- PtNiGeSi (Pmc21), (010) surface, 12.0 Å film: revPBE electron work function 4.42 eV
- RuRh(11-20) slab (R-3m, #166), 4.0 Å film: GGA-PBEsol electron work function 4.57 eV
- CoAuAgGa (P4mm), (110) surface, 8.2 Å film: optB88-vdW electron work function 4.91 eV
- FeCo(010) slab (Cmmm, #65), 8.1 Å film: GGA-PBE electron work function 4.87 eV
- Heusler ZrCu2Al(110) slab, 4.4 Å film: DFT-LDA electron work function 4.27 eV
- K2NiF4-type Ba2RuO4(001) slab, 6.7 Å film: DFT-LDA electron work function 2.30 eV
- Ge2SbAlSe5 (P3m1), sheet, 2 layers: DFT-LDA (remark: doubtful) electron work function 4.36 eV
- L12 PtAu3(111) slab, 9.3 Å film: GGA-PBEsol electron work function 5.49 eV
- Cs2WCl6, (110) film, about 7 Å thick: r²SCAN electron work function 4.20 eV
- GaP(0001) slab (R-3m, #166), 12.9 Å film: DFT-LDA electron work function 4.47 eV [observed: GaP (F-43m): work function 4.8 eV]
- GeO2, (001) slab, about 9 Å thick, with Te for the outermost O: GGA-PBE electron work function 5.74 eV
- Au3Ag2, (001) slab, about 7 Å thick ({110} on the underlying cubic axes), with Cu for the outermost Ag: GGA-PBEsol electron work function 4.61 eV
- fluorite-type CoSi2(111) slab, 18.4 Å film: GGA-PBE electron work function 5.00 eV [observed: CoSi2 (Fm-3m): work function 4.77 eV (photoemission in ultrahigh vacuum)]
- Ag, (0001) slab, about 7 Å thick: r²SCAN+rVV10 electron work function 4.64 eV
- Ta2WMo2 (Fmmm), (010) surface, 4.6 Å film: r²SCAN electron work function 4.61 eV
- LaGa2(10-11) slab (P6/mmm, #191), 5.7 Å film: GGA-PBE electron work function 2.61 eV
- AgCu2Sn(001) slab (Cmcm, #63), 6.6 Å film: GGA-PBEsol electron work function 4.61 eV
- Nb2CS2, Sb substituting for S in a sheet, 25% Sb: PBEsol+SOC (remark: doubtful) electron work function 5.61 eV
- GeSb2Te4 (R3m), sheet, 2 layers: optB88-vdW (remark: doubtful) electron work function 4.42 eV
- rhombohedral graphite (C), nanosheet, 3 layers: rSCAN electron work function 4.42 eV [observed: C (graphene, P63/mmc): work function 4.39 eV (monolayer, threshold X-PEEM)]
- WMo2N3(11-20) slab (P-6m2, #187), 7.1 Å film: GGA-PBE electron work function 4.37 eV
- CuO(101) slab (P4_2/mmc, #131), 10.2 Å film: revPBE+D3(BJ) electron work function 5.38 eV [observed: CuO (C2/c): work function 5.34 eV (photoemission)]
- HfSeTe, nanosheet: GGA-PBE electron work function 4.75 eV
- V3Si4As2(001) slab (C222, #21), 19.3 Å film: DFT-LDA electron work function 4.69 eV